Calculated properties

[PBEsol] HfGe (Fm-3m): incompressibility = 126 GPa
[PBEsol] TiPbSr2O6 (P4/mmm): incompressibility = 152 GPa
[LDA] yttrium(III) selenide (R-3m): incompressibility = 35 GPa
[PBE] HgY (Pm-3m): incompressibility = 65 GPa
[LDA] ZnPbO2 (P4mm): incompressibility = 48 GPa
[PET-OMat-S (machine-learned potential)] NiTiF6 (Fm-3m), on the lattice of NiZrF6: incompressibility = 45 GPa
[PBEsol] ordered CaZr0.5Ti0.5O3 (P4mm): incompressibility = 109 GPa
[r2SCAN] Nb3HfN4 (Pm-3m): incompressibility = 316 GPa
[MACE-MPA-0 (machine-learned potential)] MgB2ZrO6 (R-3): incompressibility = 131 GPa
[PBE] ordered Nb0.5Ta0.5C (P4/mmm): incompressibility = 313 GPa
[MACE-MPA-0 (machine-learned potential)] Fe3Mn (P2/m): incompressibility = 117 GPa
[PET-OMat-S (machine-learned potential)] PbCdNiFe (P4mm): incompressibility = 75 GPa
[PBEsol] NaCl-type tin selenide: incompressibility = 57 GPa; vs experiment: SnSe (alpha-SnSe, GeS type, orthorhombic Pnma): bulk modulus = 31.1 GPa (synchrotron powder XRD in DAC)
[PET-MAD-S 1.6 (machine-learned potential)] In3Al3AsSb5 (P3m1): incompressibility = 49 GPa
[PBE] MoTi (Cmmm): incompressibility = 176 GPa
[rigid-ion Morse (force field)] stishovite (silica): incompressibility = 297 GPa; vs experiment: bulk modulus = 314 GPa (stishovite, isothermal)
[PET-OMAD-S (machine-learned potential)] Pb4SeSTe2 (P4/mmm): incompressibility = 46 GPa
[r2SCAN] K2TaNbO6 (Fm-3m): incompressibility = 202 GPa
[PET-OMat-S (machine-learned potential)] ordered Si0.5Ge0.5 (P63/mmc): incompressibility = 59 GPa
[PBEsol] MgLiF3 (Pm-3m): incompressibility = 75 GPa
[PBEsol] ScBi2FeO6 (R3) (remark: not the ground state): incompressibility = 110 GPa
[MACE-MPA-0 (machine-learned potential)] NiCoTi2Si2 (Amm2): incompressibility = 181 GPa
[MACE-MPA-0 (machine-learned potential)] NbRuSr2O6 (P4/mmm): incompressibility = 153 GPa
[PBE] BaMgTi2O6 (Pmm2): incompressibility = 28 GPa
[MACE-MPA-0 (machine-learned potential)] Zn2Sc2AlGaO8 (Pm): incompressibility = 163 GPa
[PET-OMAD-S (machine-learned potential)] rock-salt NaCl (Fm-3m): incompressibility = 25 GPa; vs experiment: bulk modulus = 26.6 GPa (4.2 K)
[PET-OMat-S (machine-learned potential)] NbVLi2Se6 (P4/m): incompressibility = 56 GPa
[SevenNet-l3i5 (machine-learned potential)] VTaNbC3 (I4mm): incompressibility = 339 GPa
[SevenNet-0 (machine-learned potential)] Ga2ScYO6 (P-3m1): incompressibility = 167 GPa
[PET-MAD-S 1.6 (machine-learned potential)] ε-tantalum nitride (P-62m): incompressibility = 277 GPa; vs experiment: bulk modulus = 288 GPa (powder, synchrotron X-ray diffraction in a diamond anvil cell)
[RPBE] Al2InAs3 (P3m1): incompressibility = 56 GPa
[PBE] ordered Hg0.25Zn0.75Se (P3m1): incompressibility = 52 GPa